rutile ruthenium dioxide, neutral V$_{O}$ defect, 24-atom supercell, O-rich conditions
functional: DFT-PBE
remark: doubtful: it includes the strain energy of another functional's geometry
formation enthalpy: 3.44 eV

chalcopyrite CuInSe2 in I-42d, (110) surface, 6.1 Å film
functional: PBE+D3(BJ)
calculated E$_{g}$: 0.65 eV
experiment: bulk CuInSe2 (I-42d): band gap = 1.04 eV (298 K)

VTiO$_{4}$ in Pmn2$_{1}$, (100) face, d$_{slab}$ = 3.7 Å
functional: PBE+U
remark: doubtful: the result may owe much to the strain of another method's geometry
E$_{vac}$ − E$_{CBM}$: 4.30 eV

CdPtF6 in R-3, Ga substituting for Cd, 1 in 4
functional: DFT-PBEsol
remark: doubtful: it includes the strain energy of another functional's geometry
substitutional energy: -0.41 eV

sodium indium tungstate in P2, neutral V$_{O}$ defect (site 3 of 4), 24-atom cell, μ$_{i}$ = μ$_{i}$(pure element)
functional: DFT (LDA)
formation enthalpy: 4.42 eV

ε-gallium selenide, neutral V$_{Se}$ defect (site 1 of 2), 32-atom supercell, Ga-rich conditions
functional: MACE-MPA-0+D3(BJ) (machine-learned potential)
formation enthalpy: 1.67 eV

CuAgHf$_{4}$ in C2/m, (100) face, d$_{slab}$ = 17.0 Å
functional: DFT (LDA)
remark: doubtful: it includes the strain energy of another functional's geometry
specific surface energy: 3.16 J m⁻²

LaYO3 in P21/m
functional: DFT-PBE
V/N: 15.2 A^3/atom

PdHfSi in Pnma, Ge$_{Si}$ defect, 1 in every 8 substituted
functional: rev-vdW-DF2
remark: doubtful: it includes the strain energy of another functional's geometry
substitutional energy: 0.47 eV

GeSiC in P3m1, (11-20) face, d$_{slab}$ = 6.7 Å
functional: DFT-PBE
mean nearest-neighbour distance: 1.923 Å
vertical distance between the film's topmost and bottommost nuclei: 7.387 Å
shortest interatomic distance: 1.836 Å

Al$_{6}$PAs$_{4}$Sb in P3m1, S$_{As}$ defect (site 3 of 4), 1 in every 16 substituted
functional: PET-MAD-S 1.6 (machine-learned potential)
substitutional energy: -0.51 eV

Janus SnSSe in P3m1, ultrathin sheet, 5 layers thick
functional: DFT (LDA)
remark: doubtful
E$_{vac}$ − E$_{CBM}$: 5.28 eV

γ-InSe in R3m
functional: PBE+D3(BJ)
remark: doubtful: the gap is so narrow that the bands may be inverted
electron band mass: 0.06 m_e
experiment: electron mass = 0.138 m_e (gamma polytype, rhombohedral, in the basal plane, cyclotron mass measurement)

ferric oxide in R-3c
functional: DFT-PBEsol
magnetic moment: 0.40 μB/atom
experiment: Fe2O3 (γ): saturation moment per atom = 0.48 μB (0 K)

EuVSe4 in I41/amd
functional: DFT-PBEsol
magnetic moment: 1.02 μB/atom

Al$_{2}$CoRu in P2$_{1}$, (001) face, d$_{slab}$ = 9.3 Å
functional: RPBE
remark: doubtful: it includes the strain energy of another functional's geometry
specific surface energy: 2.04 J m⁻²

face-centered cubic nickel
functional: DFT-PBEsol
magnetic moment: 0.65 μB/atom
experiment: saturation moment per atom = 0.606 μB (extrapolated to 0 K)

GeSiO$_{4}$ in Cmmm
functional: HSE06@PBE
calculated smallest direct gap: 4.643 eV

SnGeSb$_{2}$Te$_{5}$ in Cm, (010) face, d$_{slab}$ = 12.2 Å
functional: DFT (r2SCAN)
VBM depth below vacuum: 4.54 eV

aluminum monoxycarbide in P-6m2, (11-20) face, d$_{slab}$ = 8.6 Å
functional: DFT (LDA)
remark: doubtful: it includes the strain energy of another functional's geometry
specific surface energy: 1.47 J m⁻²

PbSnGe$_{2}$Si$_{20}$ in P1
functional: GFN1-xTB (tight binding)
bulk modulus B$_{0}$: 76 GPa

beta-V2O5 in P21/m, sheet, 1 layer
functional: PBE+D3(BJ)
E$_{vac}$ − E$_{CBM}$: 7.16 eV
experiment: V2O5 (Pmmn): electron affinity = 6.46 eV

NiPtSi$_{2}$ in Pmn2$_{1}$, (100) face, d$_{slab}$ = 5.2 Å
functional: DFT (LDA)
WF: 4.95 eV

2H-tungsten ditelluride, ultrathin sheet, 1L
functional: HSE06@PBE
E$_{vac}$ − E$_{CBM}$: 3.17 eV

wurtzite aluminum nitride, (10-10) face, d$_{slab}$ = 13.5 Å
functional: PW91
VBM depth below vacuum: 5.70 eV
experiment: AlN (P63mc): ionisation energy = 9.5 eV (air-exposed epitaxial film, unchanged after sputter and anneal, synchrotron ARUPS)

WSeTe in P-3m1, sheet, 1 layer
functional: PBE+D3(BJ)
calculated E$_{g}$: 1.44 eV

Hf$_{2}$CN in P4/mmm
functional: CHGNet 0.3.0 (machine-learned potential)
bulk modulus B$_{0}$: 287 GPa

H$_{4}$NBr phase IV, (110) face, d$_{slab}$ = 5.6 Å
functional: PBE+D3
E$_{vac}$ − E$_{CBM}$: 1.49 eV

NiCo$_{2}$Si$_{6}$ in C2/m, neutral V$_{Co}$ defect, 36-atom cell, μ$_{i}$ = μ$_{i}$(pure element)
functional: MACE-MPA-0 (machine-learned potential)
formation enthalpy: 2.70 eV

1T-vanadium ditelluride in P-3m1, ultrathin sheet, 3 layers thick
functional: r²SCAN+rVV10
D(E) averaged from about 0.2 eV below to about 0.2 eV above E$_{F}$: 0.579 states/eV per atom
spin polarization ratio near the Fermi energy: 71.82 %
maximum site-projected spin moment: 1.529 μB

Zn$_{2}$Mg$_{2}$STe$_{3}$ in Cm
functional: PBE0@PBE
calculated smallest direct gap: 2.648 eV

ZrHfN$_{2}$F$_{2}$ in P-4m2, neutral V$_{Hf}$ defect, 24-atom simulation cell
functional: DFT-PBEsol
average outward movement of the atoms coordinating the defect site: 0.135 Å
maximum change in position of a host atom: 0.557 Å